DFT results

According to GGA-PBE, NaCl-type tin(II) sulfide has a ρ of 5.012 g/cm^3, a mean nearest-neighbour distance of 2.923 angstrom, a lattice parameter a of 5.846 angstrom and a mean distance between the tin site and the 6 closest atoms of 2.923 angstrom. In the lab, it shows a = 5.8 Å (diffraction). In the lab, SnS (Pnma) shows a density of 5.08 g/cm³ (288 to 298 K). According to GGA-PBEsol, monoclinic MgCdZn2S4 (No. 8) has a ρ of 3.838 g/cm^3, a mean nearest-neighbour distance of 2.364 angstrom, a lattice parameter a of 14.44 angstrom, a lattice constant b of 3.915 angstrom, a lattice parameter c of 6.824 angstrom and a ∠(a, c) of the conventional cell of 117.4 degrees. At the GGA-PBE level, rhombohedral InAlPSb (No. 160) shows a ρ of 4.365 g/cm^3, a mean nearest-neighbour distance of 2.585 angstrom, a lattice parameter a of 4.264 angstrom, a lattice parameter c of 21.35 angstrom and a mean distance between the aluminum site and the 4 closest atoms of 2.576 angstrom. At the GGA-PBEsol level, monoclinic HfGe2Si3N8 (No. 5) shows a ρ of 5.671 g/cm^3, a mean nearest-neighbour distance of 1.769 angstrom, a lattice parameter a of 9.551 angstrom, a lattice constant b of 6.624 angstrom, a lattice parameter c of 6.515 angstrom and a ∠(a, c) of the conventional cell of 132.4 degrees. At the GGA-PBE level, orthorhombic BaCdOSe (No. 63) shows a ρ of 5.977 g/cm^3, a mean nearest-neighbour distance of 2.505 angstrom, a lattice parameter a of 4.273 angstrom, a lattice constant b of 13.92 angstrom, a lattice parameter c of 6.441 angstrom and a mean distance between the cadmium site and the 2 closest atoms of 2.223 angstrom. According to rev-vdW-DF2, ZnPbSSe (P3m1) has a ρ of 5.616 g/cm^3, a mean nearest-neighbour distance of 2.515 angstrom, a lattice parameter a of 4.074 angstrom, a lattice parameter c of 7.889 angstrom and a mean distance between the zinc site and the 4 closest atoms of 2.456 angstrom. According to GGA-PBEsol, trigonal ordered Ga0.5Al0.5N (No. 156) has a ρ of 4.740 g/cm^3, a mean nearest-neighbour distance of 1.911 angstrom, a lattice parameter a of 3.147 angstrom, a lattice parameter c of 10.18 angstrom and a mean distance between the gallium site and the 4 closest atoms of 1.938 angstrom. According to GGA-PBEsol, tetragonal Ti2Ta2VN5 (No. 107) has a ρ of 9.887 g/cm^3, a mean nearest-neighbour distance of 2.084 angstrom, a lattice parameter a of 3.016 angstrom, a lattice parameter c of 21.37 angstrom and a mean distance between the tantalum site and the 6 closest atoms of 2.140 angstrom. At the rVV10 level, GeIn3SbS7 (P3m1) shows a ρ of 4.555 g/cm^3, a mean nearest-neighbour distance of 2.655 angstrom, a lattice parameter a of 3.898 angstrom, a lattice parameter c of 21.14 angstrom and a mean distance between the indium site and the 6 closest atoms of 2.725 angstrom. At the GGA-PBEsol level, cubic Co2Mg11 (No. 217) shows a ρ of 2.594 g/cm^3, a mean nearest-neighbour distance of 2.791 angstrom, a lattice parameter a of 9.954 angstrom and an avg. 1NN shell distance (Mg site) of 3.049 angstrom. According to GGA-PBEsol, cubic GaMn (No. 221) (remark: not the ground state) has a ρ of 7.811 g/cm^3, a mean nearest-neighbour distance of 2.582 angstrom, a lattice parameter a of 2.981 angstrom and a mean distance between the gallium site and the 8 closest atoms of 2.582 angstrom. According to GGA-PBEsol, B3AsSb2 (I-4m2) has a ρ of 5.902 g/cm^3, a mean nearest-neighbour distance of 2.183 angstrom, a lattice parameter a of 3.594 angstrom, a lattice parameter c of 15.29 angstrom and a mean distance between the boron site and the 4 closest atoms of 2.204 angstrom. At the PBE+D3(BJ) level, orthorhombic B4N3Sb (No. 25) shows a ρ of 3.176 g/cm^3, a mean nearest-neighbour distance of 1.492 angstrom, a lattice parameter a of 2.648 angstrom and a lattice constant b of 6.497 angstrom. According to GGA-PBE, cubic double perovskite Ba2BiTaO6 (-2% uniaxial strain parallel to [001]) has a ρ of 7.820 g/cm^3, a mean nearest-neighbour distance of 2.233 angstrom, a min. O–1NN distance of 1.975 angstrom, a longest O–neighbour distance in the first coordination sphere of 2.009 angstrom and a mean transverse strain ε_trans of 0.432 %. According to DFT-LDA, TiMn2 Laves phase has a ρ of 7.382 g/cm^3, a mean nearest-neighbour distance of 2.417 angstrom, a lattice parameter a of 4.627 angstrom, a lattice parameter c of 7.656 angstrom and a mean distance between the titanium site and the 16 closest atoms of 2.751 angstrom. In experiments on it, a = 4.831, c = 7.939 Å (MgZn2 type, X-ray diffraction). According to GGA-PBEsol, Ba4HfSnPb2O12 (P4/mmm) has a ρ of 8.063 g/cm^3, a mean nearest-neighbour distance of 2.255 angstrom, a lattice parameter a of 5.956 angstrom, a lattice parameter c of 8.435 angstrom and a mean distance between the lead site and the 6 closest atoms of 2.129 angstrom. At the GGA-PBEsol level, hexagonal RuAl3 (No. 187) shows a ρ of 5.010 g/cm^3, a mean nearest-neighbour distance of 2.604 angstrom, a lattice parameter a of 2.875 angstrom, a lattice parameter c of 8.431 angstrom and a mean distance between the ruthenium site and the 6 closest atoms of 2.521 angstrom. According to GGA-PBEsol, trigonal CoCu (No. 156) has a ρ of 9.369 g/cm^3, a mean nearest-neighbour distance of 2.429 angstrom, a lattice parameter a of 2.474 angstrom, a lattice parameter c of 8.188 angstrom and a mean distance between the copper site and the 12 closest atoms of 2.505 angstrom. According to GGA-PBEsol, Mg2CdZnSe4 (R-3m) has a ρ of 5.525 g/cm^3, a mean nearest-neighbour distance of 2.710 angstrom, a lattice parameter a of 3.861 angstrom, a lattice parameter c of 37.87 angstrom and a mean distance between the selenium site and the 6 closest atoms of 2.732 angstrom. According to GGA-PBEsol, hexagonal NiCu (No. 187) has a ρ of 9.428 g/cm^3, a mean nearest-neighbour distance of 2.464 angstrom, a lattice parameter a of 2.464 angstrom, a lattice parameter c of 4.093 angstrom and a shortest interatomic distance involving Ni of 2.464 angstrom. At the GGA-PBE level, tetragonal CaPbF4 (No. 123) shows a ρ of 5.612 g/cm^3, a mean nearest-neighbour distance of 2.455 angstrom, a lattice parameter a of 4.049 angstrom, a lattice parameter c of 5.835 angstrom and a mean distance between the lead site and the 8 closest atoms of 2.559 angstrom. At the GGA-PBEsol level, YInN2 (P4/mmm) shows a ρ of 7.093 g/cm^3, a mean nearest-neighbour distance of 2.385 angstrom, a lattice parameter a of 3.372 angstrom, a lattice parameter c of 4.770 angstrom and a mean distance between the yttrium site and the 6 closest atoms of 2.385 angstrom. At the GGA-PBE level, tetragonal Sb2Ga3P5 (No. 119) shows a ρ of 4.218 g/cm^3, a mean nearest-neighbour distance of 2.476 angstrom, a lattice parameter a of 3.893 angstrom, a lattice parameter c of 31.56 angstrom and a mean distance between the antimony site and the 4 closest atoms of 2.708 angstrom. At the GGA-PBEsol level, monoclinic FeTaO2Te2 (No. 10) shows a ρ of 8.332 g/cm^3, a mean nearest-neighbour distance of 2.238 angstrom, a lattice parameter a of 6.011 angstrom, a lattice constant b of 3.102 angstrom, a lattice parameter c of 11.31 angstrom and a ∠(a, c) of the conventional cell of 97.90 degrees. According to GGA-PBE, tetragonal PbAlAsSe (No. 123) has a ρ of 6.584 g/cm^3, a mean nearest-neighbour distance of 2.878 angstrom, a lattice parameter a of 4.124 angstrom, a lattice parameter c of 5.756 angstrom and a mean distance between the lead site and the 6 closest atoms of 2.903 angstrom. According to r2SCAN meta-GGA, cubic Cs2KInI6 (No. 225) ((001) biaxial strain, ε = -2.4%) has a ρ of 4.179 g/cm^3, a mean nearest-neighbour distance of 3.213 angstrom, a min. K–1NN distance of 3.227 angstrom, a longest K–neighbour distance in the first coordination sphere of 3.355 angstrom and a lattice strain Δd/d_0 of the (001) planes of 0.936 %. According to rev-vdW-DF2, Sn2CGe (P-6m2) has a ρ of 5.688 g/cm^3, a mean nearest-neighbour distance of 2.461 angstrom, a lattice parameter a of 4.263 angstrom, a lattice parameter c of 5.974 angstrom and a mean distance between the tin site and the 3 closest atoms of 2.461 angstrom. According to GGA-PBEsol, Zr3GeO8 (Cm) has a ρ of 4.923 g/cm^3, a mean nearest-neighbour distance of 1.979 angstrom, a lattice parameter a of 11.18 angstrom, a lattice constant b of 3.934 angstrom, a lattice parameter c of 7.795 angstrom and a ∠(a, c) of the conventional cell of 111.0 degrees. At the GGA-PBEsol level, D019 Ti3Ga shows a ρ of 5.635 g/cm^3, a mean nearest-neighbour distance of 2.762 angstrom, a lattice parameter a of 5.623 angstrom, a lattice parameter c of 4.592 angstrom and a mean distance between the gallium site and the 12 closest atoms of 2.802 angstrom. In experiments on it, a = 5.741 Å (D0_19 (Ni3Sn type)). According to GGA-PBE, cubic rhenium(VI) oxide (No. 221) (remark: doubtful) has a ρ of 7.123 g/cm^3, a mean nearest-neighbour distance of 1.897 angstrom and a mean distance between the rhenium site and the 6 closest atoms of 1.897 angstrom. As measured, ReO3 (Pm-3m) has a density of 7.4 g/cm³. At the GGA-PBEsol level, Co2Pt5RuSi8 (Cm) shows a ρ of 10.66 g/cm^3, a mean nearest-neighbour distance of 2.336 angstrom, a lattice parameter a of 11.97 angstrom, a lattice constant b of 6.871 angstrom, a lattice parameter c of 5.373 angstrom and a ∠(a, c) of the conventional cell of 90.14 degrees. At the GGA-PBE level, rhombohedral ordered Mg0.2Cd0.8O (No. 166) shows a ρ of 7.150 g/cm^3, a mean nearest-neighbour distance of 2.324 angstrom, a lattice parameter a of 3.297 angstrom, a lattice parameter c of 41.01 angstrom and a mean distance between the cadmium site and the 6 closest atoms of 2.379 angstrom.